V [Im-3m], -2% biaxial strain in the (111) plane by PBEsol+DMFT => largest local d moment surviving at long times in the paramagnet 0.313 Bohr magnetons, largest unscreened (instantaneous) d-shell local moment 1.918 Bohr magnetons, effective mass enhancement 1.340
MoW5 [P4/mmm, tetragonal] by PET-MAD-S 1.6 (machine-learned potential) => formation enthalpy 0.00 eV/atom
AuPtS2 [P2/m, monoclinic] by r2SCAN meta-GGA => density of states within about 0.2 eV of the Fermi energy 0.207 states/eV per atom
GdKSSe [R3m, rhombohedral], in the unit cell of KLaSSe by GGA-PBEsol => mean nearest-neighbour distance 2.986 Å, Gd-site bond length averaged over the 6 nearest neighbours 2.886 Å
Zr4MgSr3O12 [P-42m, tetragonal] by HSE06 hybrid DFT => calculated smallest valence-to-conduction band gap at the same k-point 5.378 eV
ScIn2BN4 [R3m, rhombohedral], in the unit cell of In2AlBN4 by HSE06 hybrid DFT => calculated smallest valence-to-conduction band gap at the same k-point 2.225 eV
Sn2Zn3S3Se2 [R3m] by r2SCAN meta-GGA => calculated bandgap 0.00 eV
HgGe2SnS4 [Cmmm, orthorhombic] by rMS-RPBEl => density of states within about 0.2 eV of the Fermi energy 0.154 states/eV per atom
BiY2S [Fd-3m, cubic] by PET-OMat-S (machine-learned potential) => longitudinal wave velocity of the polycrystalline aggregate 4.119 km/s, shear sound speed (polycrystalline) 2.334 km/s, θD from elastic constants 260.1 K
ordered ScZn2.5Hg0.5 [Amm2, orthorhombic], in the unit cell of Sc2Zn5In by WC => density of states within about 0.2 eV of the Fermi energy 0.507 states/eV per atom
ordered Mg0.5Cd0.5Te [P-4m2, tetragonal] by AM05 => calculated bandgap 1.46 eV
Zn6RuFe [Cmcm, orthorhombic], shear strain of +0.75% between the [010] and [001] directions by r2SCAN meta-GGA => magnetic moment 0.00 Bohr magnetons per atom
Sn2CrTi5O [Cm, monoclinic] by optB88-vdW => calculated bandgap 0.00 eV
GaMg2Zr [I4/mmm, tetragonal] by r2SCAN meta-GGA => formation enthalpy -0.12 eV/atom
ZrCs2I3Cl3 [Fmm2, orthorhombic] by evGW0@r²SCAN => calculated bandgap 4.63 eV
Al3MnZr3Si2 [P-62m, hexagonal] by HSE06 hybrid DFT => formation enthalpy -0.48 eV/atom
MgSnBi2 [Pmmn] by GGA-PBEsol => cell volume per atom 28.3 Å³ per atom
tungsten(VI) oxide (WO3) [R-3c, rhombohedral], in the unit cell of IrO3 by DFT-LDA => calculated bandgap 1.62 eV; vs experimental value: unstrained WO3 (phase not stated): band gap = 2.8 eV (indirect, approximate)
NbZr4C5 [I4/m, tetragonal] by r2SCAN meta-GGA => cell volume per atom 12.7 Å³ per atom
La2ZrSn2 [Immm] by HSE06 hybrid DFT => θD from elastic constants 262.0 K
CsRbNiF5 [Imm2] by HSE06 hybrid DFT => formation enthalpy -2.46 eV/atom
PbV3 [Cmcm, orthorhombic] by MS-PBEl => cell volume per atom 15.9 Å³ per atom; vs experimental value: PbV3 (Pm-3n): volume = 15.04 Å³/atom (diffraction)
bismuth oxyselenide (Bi2O2Se) [Immm, orthorhombic], in the unit cell of Bi2O2S by GGA-PBEsol => mean nearest-neighbour distance 2.474 Å, Se-site bond length averaged over the 20 nearest neighbours 3.457 Å
cesium tribromide (CsBr3) [R-3m, rhombohedral] by HSE06 hybrid DFT => calculated bandgap 3.39 eV
NiCo2RuSi2 [P3m1, trigonal] by DFT-LDA => shear sound speed (polycrystalline) 2.645 km/s, θD from elastic constants 403.6 K
ZnMnSr2O2SeS [P3m1, trigonal] by GGA-PBEsol (remark: doubtful: a reported test of magnetic order or of stability may not show what is said of it) => magnetic moment 0.62 Bohr magnetons per atom
C3H7PO2 [P-1, triclinic], pressurized to 4 GPa by HSE06+D3 => electron effective mass 3.43 m_0
trirutile VTa2O6 by HISS (remark: not the ground state) => cell volume per atom 11.5 Å³ per atom; vs experimental value: volume = 11.05 Å³/atom (diffraction)
ordered Hg0.4Mg0.6S0.8Se0.2 [R3m, rhombohedral], shear strain of +1.5% between the [11-20] and [0001] directions by WC => directionally averaged hole effective mass (harmonic mean) 0.275 m_0, strain energy 0.208 meV/atom, shear component of the stress tensor 0.179 GPa
BiSnPd2Au [P3m1, trigonal] by SCAN+rVV10 => optical reflectivity at a wavelength of 589 nm 68.75 %, refractive index at 589 nm 2.458, extinction coefficient at 589 nm 4.416, refractive index at 193 nm 0.909, extinction coefficient at 193 nm 1.555
uranium dialuminide (UAl2) [Fd-3m, cubic], uniaxially strained by +2.4% along [001] by GGA-PBEsol => calculated bandgap 0.00 eV; vs experimental value: unstrained UAl2 (Fd-3m): band gap = 0 eV (a metal, no gap)
NiCoB2 [Pmc21, orthorhombic] by SevenNet-l3i5 (machine-learned potential) => cell volume per atom 7.9 Å³ per atom